First-principles data

cubic Bi12GeO20 (I23, no. 197) / PBE / formation energy: -1.2 eV per atom
YNiGe3 (Cmmm) / r2SCAN+D3 / lattice constant a: 4.050 Å / lattice constant b: 21.402 Å / lattice constant c: 4.055 Å; vs expt.: a = 4.06, b = 21.529, c = 4.063 Å (SmNiGe3-type orthorhombic, powder XRD, on the paper's own axes)
Ba (Im-3m) / vdW-DF-cx / volume: 58 Å³ per atom; vs expt.: volume = 63.44 Å³/atom (300 K, diffraction)
rhodochrosite (CMnO3) / B3LYP / lattice constant a: 4.807 Å / lattice constant c: 15.878 Å; vs expt.: a = 4.768, c = 15.635 Å (rhodochrosite, single crystal, X-ray diffraction)
orthorhombic K2O2 (Cmce, no. 64) / PBE / volume: 20 Å³ per atom; vs expt.: volume = 19.10 Å³/atom (diffraction)
kagome metal Bi5CsTi3 / r2SCAN+D3 / bulk modulus: 32 GPa
rutile O2Sn / PBE0 (remark: of the electrons alone, at long wavelengths) / refractive index: 1.97 / birefringence: 0.0932; vs expt.: refractive index = 2 (mean index), size of the birefringence = 0.098 (cassiterite, at 589 nm)
tetragonal Ge3Nb5 / optB88-vdW / magnetic moment: 0.0 μB per atom
almandine garnet Al2Fe3O12Si3 / optB88-vdW / formation energy: -2.5 eV per atom; vs expt.: formation enthalpy = -2.7277 eV/atom (almandine, 298.15 K)
orthorhombic FeGdO3 (Pnma, no. 62) / PBE+D3 / highest phonon at Γ with LO-TO splitting: 557 cm⁻¹
δ-AuSn (P63/mmc, no. 194) / r2SCAN+D3 / formation energy: -0.1 eV per atom; vs expt.: formation enthalpy = -30.5 kJ/mol (hexagonal, 298 K)
Cu3Au-type HfRh3 / optB86b-vdW / formation energy: -0.8 eV per atom